Q: What does r2SCAN meta-GGA give for cubic potassium hexachlororhenate (remark: not the ground state)?
A: The volume is 26.5 Å³/atom.
As measured, it has a volume of 26.64 Å³/atom (diffraction).

Task: estimate the rVV10 result for C20H18 (C2) (+3.6% biaxial strain in the (001) plane).
Answer: volume 8.9 Å³/atom
As measured, unstrained C20H18 (C2) has a volume of 9.16 Å³/atom (130 K, diffraction).

Q: What does PET-OMAD-S+D3(BJ) (machine-learned potential) give for AuCuIn₂Se₂Te₂ (#5)?
A: The volume is 27.3 Å³/atom.

Q: What does PET-OMat-S (machine-learned potential) give for Ba₂UCrO₆ (#225)?
A: The volume is 14.9 Å³/atom.

Task: estimate the HSE06+D3 result for C₃H₉ClSi (#11).
Answer: volume 11.2 Å³/atom
Measurements on C3H9ClSi (P21/m) find a volume of 11.72 Å³/atom (157 K, diffraction).

Task: estimate the HSE06+D3 result for C10H6O6 (C2/c) (at 3 GPa).
Answer: volume 8.8 Å³/atom
Experimentally, C10H6O6 (C2/c) at ambient pressure has a volume of 10.47 Å³/atom (296 K, diffraction).

Task: estimate the PET-OMat-S (machine-learned potential) result for TaWN2 (P-6m2).
Answer: volume 10.7 Å³/atom

Q: What does r2SCAN+D3(BJ) give for C4O2Se4 (P21/c) (at 3 GPa)?
A: The volume is 16.2 Å³/atom.